{"compound": "Cu2FeO2(BO3)", "space_group": "P21/c, No. 14", "method": "r2SCAN+U", "average volume per atom [Å3/atom]": 9.9}
{"compound": "Cr6O11", "space_group": "P-1, No. 2", "method": "r2SCANh", "average volume per atom [Å3/atom]": 9.5}
{"compound": "Ga3AlO6", "space_group": "P-1", "method": "HSE06", "average volume per atom [Å3/atom]": 10.2}
{"compound": "Sc5GeS4", "space_group": "I4/m", "method": "r2SCAN", "average volume per atom [Å3/atom]": 18.4}
{"compound": "Hf2InB", "space_group": "P63/mmc, No. 194", "method": "r2SCAN", "average volume per atom [Å3/atom]": 19.0}
{"compound": "α-NaVO2", "method": "r2SCAN", "average volume per atom [Å3/atom]": 10.3}
{"compound": "Co9Si4B2", "space_group": "I-42m", "method": "r2SCAN", "average volume per atom [Å3/atom]": 9.9}
{"compound": "valentinite (Sb2O3)", "method": "r2SCAN", "average volume per atom [Å3/atom]": 17.1, "experiment": "volume = 16.56 Å³/atom (diffraction)"}
{"compound": "VCo", "space_group": "Pm-3m, No. 221", "method": "r2SCAN", "average volume per atom [Å3/atom]": 12.1}
{"compound": "Mn2SiO4", "space_group": "Pnma, No. 62", "method": "HSE06", "average volume per atom [Å3/atom]": 11.6, "experiment": "volume = 11.62 Å³/atom (diffraction)"}
{"compound": "MgGeP2", "space_group": "I-42d", "method": "r2SCAN", "average volume per atom [Å3/atom]": 22.0}
{"compound": "Mn2As", "space_group": "P4/nmm", "method": "r2SCAN", "average volume per atom [Å3/atom]": 15.7, "experiment": "volume = 14.86 Å³/atom (diffraction)"}
{"compound": "Zn2BeO3", "space_group": "Imm2, No. 44", "method": "HSE06", "average volume per atom [Å3/atom]": 10.0}
{"compound": "Heusler ScPd2In", "space_group": "Fm-3m, No. 225", "method": "r2SCAN+rVV10", "average volume per atom [Å3/atom]": 17.2}
{"compound": "TiSe3", "space_group": "P21/m, No. 11", "method": "optB86b-vdW", "average volume per atom [Å3/atom]": 21.3}
{"compound": "Hg2CdTe2S", "space_group": "Imm2, No. 44", "method": "r2SCAN+rVV10", "average volume per atom [Å3/atom]": 31.3}